Computed values

Crystal	Symmetry	System	Method	Remark	Result	measured
As1 K2 Te3	P2_1/c	-	hybrid DFT (HSE06)	-	theoretical electronic band gap 1.4 eV	-
CaPbO3	Pnma	-	PBE0	-	total magnetic moment per atom 0.0 μB per atom	-
strontium sulfoapatite (Sr10(PO4)6S)	-	-	DFT (r2SCAN)	-	calculated density 4.07 g cm⁻³; E_hull (compound itself excluded from the hull) -4 meV per atom; E_coh per atom 5.80 eV atom⁻¹	-
Ir4 Si5	P2_1/m	-	DFT (r2SCAN)	-	volume 14 Å³ per atom	-
(110)-oriented F6 Ga1 Li1 Mg1 surface	P4_2nm	-	DFT (r2SCAN)	-	specific surface energy 0.7 J m-2	-
Ba1 O6 Pt1 Te1	P312	-	hybrid DFT (HSE06)	-	theoretical electronic band gap 4.0 eV	-
La4 O4 S2 Se1	Amm2	-	DFT (r2SCAN)	-	r2SCAN electronic dielectric constant 5.62	-
Pb1 Si3 Te4	R3m	-	Boltzmann equation in r2SCAN+rVV10	-	ratio of coherence conductivity κc to total lattice thermal conductivity κL at 300 K (BTE with the r2SCAN functional) 16.57 %; lattice thermal conductivity anisotropy κ_max/κ_min at 300 K (dispersion-corrected r2SCAN) 1.19; lowest directional κL at 300 K (r2SCAN+vdW) 0.94 W m⁻¹ K⁻¹; mean fractional phonon linewidth ⟨Γ/ω⟩ at T = 300 K from vdW-corrected r²SCAN 5.4 %; lattice thermal conductivity (κxx + κyy + κzz)/3 at 300 K (r2SCAN, BTE) 1.07 W m⁻¹ K⁻¹	-
Li3Mg8Ag	C2/m	-	phonons alone in r2SCAN, at 300 K	-	electron mean free path λ at 300 K (r2SCAN, with any SOC correction) 23.3 nm; ρph(300 K) from r2SCAN with any SOC correction 5.65 μΩ·cm	-
monoclinic CuMnO2	-	-	r2SCAN+U	-	Λ50 (r2SCAN+U phonon BTE, 300 K) 65.3 nm; four-phonon scattering fraction for heat-carrying modes at 300 K from the Boltzmann transport equation with r2SCAN+U 15.0 %	-
(301)-oriented perovskite CaIrO3 surface	-	-	DFT (r2SCAN)	-	specific surface energy 1.5 J m-2	-
(114)-oriented Cu1 In2 Sm1 surface	I4/mmm	-	DFT (r2SCAN)	-	work function 3.8 eV	-
Bi1 Sc2 Te1	R-3m	-	r2SCAN, for the best-conducting or the mean polarisation	above a zero of ε1 at 0.99 eV that is too damped to count	ħω_p of the lowest plasmon (most conductive polarisation or polarisation average) 15.92 eV	-
Br12 Rh1 Tb7	R-3	-	hybrid DFT (HSE06)	4f moments left out	total magnetic moment per atom 0.0 μB per atom	-
Hg1 Mg1 Te2	I-42d	temperature: 300	Boltzmann equation in r2SCAN+rVV10	-	lattice thermal conductivity (κxx + κyy + κzz)/3 at 300 K (r2SCAN, BTE) 0.70 W m⁻¹ K⁻¹; κ_lat along the lowest-conductivity axis (T = 300 K, BTE, r²SCAN) 0.68 W m⁻¹ K⁻¹; κph anisotropy ratio (max/min, 300 K, r2SCAN-BTE) 1.08; average frequency-normalised phonon linewidth at 300 K (Boltzmann transport, r2SCAN) 5.00 %; ratio of coherence conductivity κc to total lattice thermal conductivity κL at 300 K (BTE with the r2SCAN functional) 12.00 %	-
Mn3 Ni34 O40	I4/mmm	-	r2SCAN+U	without scattering by spins	directionally averaged isotopically pure lattice thermal conductivity κ_lat at 300 K from the Boltzmann transport equation with r²SCAN+U 16.66 W m⁻¹ K⁻¹	-
Ag3 Cd2	C2/m	-	DFT (r2SCAN)	-	enthalpy of formation -0.1 eV atom⁻¹	-
(211)-oriented Cd3 Na13 surface	Amm2	-	r2SCAN+rVV10	-	specific surface energy 0.3 J m-2	-
YMo2Al4	I4/mmm	-	DFT (r2SCAN)	-	calculated density 5.36 g cm⁻³; E_hull (compound itself excluded from the hull) 9 meV per atom; E_coh per atom 4.67 eV atom⁻¹; electronic DOS g(EF) 0.45 per eV per atom	-
Ca2 O3 Sc1	Immm	-	vdW-DF-cx	-	volume 12 Å³ per atom	-
(221)-oriented Ge2 Mg1 Sc2 surface	P4/mbm	-	DFT (r2SCAN)	-	work function 4.0 eV	-
Al1 Ba1 La1 O4	P2_12_12_1	-	r2SCAN+rVV10	-	K0 118 GPa	-
MgBr2	Ibam	-	HSE06+D3	-	theoretical direct gap Eg^dir 5.35 eV; calculated density 3.34 g cm⁻³; E_hull (compound itself excluded from the hull) 142 meV per atom	MgBr2 (P-3m1): band gap 8.2 eV, density 3720 kg/m³ (298 K)
(110)-oriented Al2 Co3 Fe1 surface	P4/mmm	-	DFT (r2SCAN)	-	specific surface energy 2.4 J m-2	-
Cu2InGaS4	I-42m	-	DFT (r2SCAN)	-	K0 79 GPa	-
As1 O5 Sb1	P2_12_12_1	-	DFT (r2SCAN)	-	volume 14 Å³ per atom	volume 14.04 Å³/atom (diffraction)
Mg2InSbN4	Pmn21	-	Boltzmann equation in the hybrid HSE06	-	relative coherence contribution to the lattice thermal conductivity at 300 K (BTE, HSE06) 0.22 %; κL,max/κL,min at 300 K (HSE06, BTE) 1.60; phonon thermal conductivity κph in the direction where it is lowest, from the Boltzmann equation with HSE06 at 300 K 39.13 W m⁻¹ K⁻¹; mean relative phonon linewidth at 300 K (HSE06) 0.4 %; orientation-averaged phonon thermal conductivity at 300 K calculated with the HSE06 hybrid functional 50.53 W m⁻¹ K⁻¹	-
Sc2TiN3	P-3m1	spin-orbit: if heavy	r2SCAN with the coupling to phonons	-	electronic heat capacity coefficient calculated with r2SCAN, after any correction for spin-orbit interaction 4.16 mJ/(mol K²)	-
C1 Pt2 Y6	C2/m	temperature: 300	hybrid DFT (HSE06)	-	4ph share of the total scattering rate of heat-carrying phonons at 300 K (HSE06 phonon BTE) 3.6 %; phonon MFP at 50% of cumulative κL at 300 K from the HSE06 Boltzmann transport equation 21.2 nm	-
Al1 C2 Nb3	P6_3/mmc	-	phonons alone in r2SCAN, at 300 K	-	electron mean free path λ at 300 K (r2SCAN, with any SOC correction) 6.6 nm; ρph(300 K) from r2SCAN with any SOC correction 58.53 μΩ·cm	-
Cs1 Mo3 Se3	P6_3/m	-	r2SCAN+rVV10	-	calculated density 6.15 g cm⁻³; E_hull (compound itself excluded from the hull) -62 meV per atom; E_coh per atom 4.70 eV atom⁻¹	density 6.15 g/cm³ (X-ray density)
Cu4 Pd1 Tb1	F-43m	-	PBEsol with the coupling to phonons	-	linear specific heat coefficient 12.48 mJ/(mol K²)	-